Ba3Ti2S7 [I4/mmm] was studied in PET-OMat-S (machine-learned potential), where its V/N equals 25 Å³ per atom.
Within DFT (PBEsol), AgRuSr2N [P4/mmm] is found to have a V/N of 22 Å³ per atom.
Al2PSb [R3m] (at 2 GPa) was studied in DFT (PBEsol), where its V/N equals 24 Å³ per atom.
Within MS-B86bl, Ga2In2S5Se [C2] is found to have a V/N of 21 Å³ per atom.
Within WC, Cd3Se2Te [P3m1] ((0001) biaxial strain, ε = -1.5%) is found to have a V/N of 30 Å³ per atom.
Within DFT (PBEsol), In2Zn [I4/mcm] is found to have a V/N of 22 Å³ per atom.
Within DFT (r2SCAN), AlIn3P2 [Ibam] is found to have a V/N of 24 Å³ per atom.
ScZrRuFe [F-43m] (-2.25% biaxial strain in the (001) plane) was studied in hybrid DFT (HSE06), where its V/N equals 16 Å³ per atom.
Within DFT (PBEsol), ZnAuHf4N2 [P-6m2] is found to have a V/N of 15 Å³ per atom.
Within PET-MAD-S 1.6 (machine-learned potential), HgCd7Te8 [P3m1] is found to have a V/N of 35 Å³ per atom.
Ni3Ba [R-3m] (-2% strain applied along the [0001] axis) was studied in DFT (LDA), where its V/N equals 18 Å³ per atom.
Within DFT (r2SCAN), Al4NP3 [Amm2] ((001) biaxial strain, ε = +1.5%) is found to have a V/N of 18 Å³ per atom.
Within DFT (r2SCAN), PdPt8 [I4/mmm] is found to have a V/N of 15 Å³ per atom.
GaPdLa [C2/m] was studied in DFT (r2SCAN), where its V/N equals 22 Å³ per atom.
Within MACE-MPA-0 (machine-learned potential), Zn3HgS2Se2 [Pm] (+2% strain applied along the [100] axis) is found to have a V/N of 24 Å³ per atom.
Within DFT (PBEsol), Al2ScYN4 [R3m] ((10-10) biaxial strain, ε = -1.6%) is found to have a V/N of 10 Å³ per atom.
CdMg3O4 [P4/nmm] was studied in SOGGA, where its V/N equals 10 Å³ per atom.
SnPb6Se7 [R-3m] was studied in hybrid DFT (HSE06), where its V/N equals 29 Å³ per atom.
MgRb2GeO4 [I-4] was studied in DFT (LDA), where its V/N equals 16 Å³ per atom.
Within r2SCAN+D3(BJ), Rh2IrTa3Zr6 [Cmmm] is found to have a V/N of 19 Å³ per atom.
Within N12, VTiNbSi6 [Fmm2] is found to have a V/N of 14 Å³ per atom.
Ga4Co3Fe [P4/mmm] was studied in rVV10 (remark: doubtful), where its V/N equals 12 Å³ per atom.
Within vdW-DF2, SrBaAsI [R3m] ((11-20) biaxial strain, ε = -1.6%) is found to have a V/N of 41 Å³ per atom.
Within DFT (LDA), Janus SnSSe (+2% strain applied along the [11-20] axis) is found to have a V/N of 23 Å³ per atom.
In3GaPSb3 [R3m] (at 0.5 GPa) was studied in PET-OMat-S (machine-learned potential), where its V/N equals 32 Å³ per atom.
AgNCO [P21/m] ((001) biaxial strain, ε = +1%) was studied in r2SCAN+D3(BJ), where its V/N equals 14 Å³ per atom. When unstrained AgNCO (P21/m) is measured, the volume is 14.89 Å³/atom (diffraction).
Within DFT (PBEsol), Al4Cu2Ag [I4/mmm] is found to have a V/N of 15 Å³ per atom.
Within DFT (PBEsol), Mo2AgLaO8 [I-4] is found to have a V/N of 14 Å³ per atom.
Within SOGGA, HfPtS2 [R-3m] is found to have a V/N of 19 Å³ per atom.
Sc2CuO4 [P4/ncc] was studied in DFT (r2SCAN) (remark: not the ground state), where its V/N equals 11 Å³ per atom.
Al2NiRu [Cmmm] was studied in DFT (PBEsol), where its V/N equals 12 Å³ per atom.
BaZnO2 [Cmcm] (at 8 GPa) was studied in PET-OMat-S (machine-learned potential), where its V/N equals 15 Å³ per atom. In experiments on BaZnO2 (P3121) at ambient pressure, the volume is 16.84 Å³/atom (diffraction).